DFT results

With r2SCAN, we obtain for a neutral Nb vacancy (V_Nb) in A15 Nb3Bi (in the bismuth-rich limit, using a cell of 32 atoms) a formation energy of 2.05 eV.
Calculations on TaV5C4 [C2/m, monoclinic] with PBEsol yield a lowest zone-centre optic mode frequency (negative when imaginary) of 157.5 cm^-1.
Calculations on the (010) face of NiPS [P21/c, monoclinic] (5.5-Å-thick slab) with HSE12s yield an E_vac − E_VBM of 5.58 eV.
Calculations on a sheet of Ge2STe [Pmc21] (2 layers) with SG4 (remark: doubtful: the result may have an error that comes from the set-up or the analysis) yield an electron band mass of 0.51 mₑ.
As measured, TbRh2Ge2 (I4/mmm) has a saturation moment per atom of 1.76 μB (in a saturating field, 1.5 K, extraction magnetometry). With PBEsol+SOC, we obtain for TbRh2Ge2 [I4/mmm] a magnetization M of 1.17 μB per atom.
With mTASK, we obtain for the (110) face of WRhPt [I4mm, tetragonal] (11.7-Å-thick slab) an electronic density of states near the Fermi level (within about 0.2 eV) of 0.774 states/eV per atom.
With MACE-MPA-0 (machine-learned potential), we obtain for Sr2CuAsO [P21/m, monoclinic] a bulk modulus B_0 of 54 GPa.
With HSE06, we obtain for Ti2Ru3Sb2 [R3m, rhombohedral] a calculated E_g^dir of 1.418 eV.
With r2SCAN, we obtain for a neutral Ge vacancy (next to 2 Hf, 3 Pd and 4 Sc) in Sc2HfPd3Ge3 [Amm2] (36-atom cell) an electronic density of states near the Fermi level (within about 0.4 eV) of 0.519 states/eV per atom.
Calculations on the (100) face of Ti2Se [C2/m, monoclinic] (13.7-Å-thick slab) with r2SCAN yield a mean nearest-neighbor separation of 2.599 Å, a height difference between the highest and lowest nuclei in the film of 11.48 Å and a minimum nearest-neighbour distance of 2.541 Å.
Calculations on the (110) surface of LaPdIn4 [Cmcm] (4.4 Å film) with HSE06 yield a calculated band gap of 0.00 eV.
Calculations on Mg3Pt3Al2 [P63/mcm, hexagonal] with r2SCAN yield an electronic density of states near the Fermi level (within about 0.4 eV) of 0.346 states/eV per atom.
Measurements on U2Fe2Sn (P4/mbm) find a = 7.296, c = 3.446 Å (diffraction). With r2SCAN, we obtain for U2Fe2Sn [P4/mbm, tetragonal] a unit-cell parameter a of 7.245 Å and a c-axis lattice parameter of 3.324 Å.
Calculations on Se replacing I (Se_I) (site 2 of 2) in a sheet of Bi2STeI2 (1 out of 12) with PET-OMat-S (machine-learned potential) yield a substitutional energy of 0.66 eV.
Calculations on the (101) face of FeIn2Se4 [I-42m, tetragonal] (15.4-Å-thick slab) with r2SCAN yield a magnetization M of 0.57 μB per atom.
Calculations on the (110) face of VIrAl2 [Fm-3m, cubic] (4.3-Å-thick slab) with MACE-MPA-0 (machine-learned potential) yield a surface energy γ of 1.65 J/m^2.
With r2SCAN, we obtain for the (100) face of ErMn2Ge2 [I4/mmm, tetragonal] (3.9-Å-thick slab) (remark: doubtful) an E_vac − E_F of 4.00 eV.
With HSE06, we obtain for Li replacing Au (Li_Au) (12-fold site) in Au7Cu2 [P-62m, hexagonal] (1 out of 21) (remark: doubtful) an electronic density of states near the Fermi level (within about 0.4 eV) of 0.238 states/eV per atom.
Calculations on a two-dimensional (2D) nanosheet of Pt3NiO8 [R-3m, rhombohedral] (1-layer) with vdW-DF2 yield a conduction band minimum below the vacuum level of 6.79 eV.
With HSE06, we obtain for a (11-20)-oriented film of LaFe2Si (thickness ≈ 8 Å, indices referred to the ordered cell, Mn substituted for the outermost Fe) (remark: doubtful) an E_vac − E_F of 3.62 eV.
With PET-MAD-S 1.6 (machine-learned potential), we obtain for Ga2Al2PSb3 [Cm] a G_VRH of 32.25 GPa, a Hill-averaged Young's modulus of 81.17 GPa, a ν_H of 0.258, an estimated Vickers hardness (empirical correlation) of 4.870 GPa, an isotropic aggregate V_P of 4.650 km s⁻¹ and a shear sound speed (polycrystalline) of 2.654 km s⁻¹.
Measurements on Cu2ZnGeS4 (I-4) find a band gap of 2.25 eV (single crystal, spectroscopic ellipsometry at room temperature). Calculations on kesterite Cu2ZnGeS4 [I-4] with RS-DDH yield a calculated width of the largest electronic gap close to E_F of 1.634 eV and a calculated occupied-unoccupied gap of 1.634 eV.
Calculations on Al2NP [Pmc21, orthorhombic] with HSE06 yield a calculated width of the largest electronic gap close to E_F of 1.361 eV and a calculated occupied-unoccupied gap of 1.361 eV.
With r2SCAN, we obtain for Ge substituting for Al in CuAl2O4 [I41/amd] (1 in 8) a substitutional energy of 3.40 eV.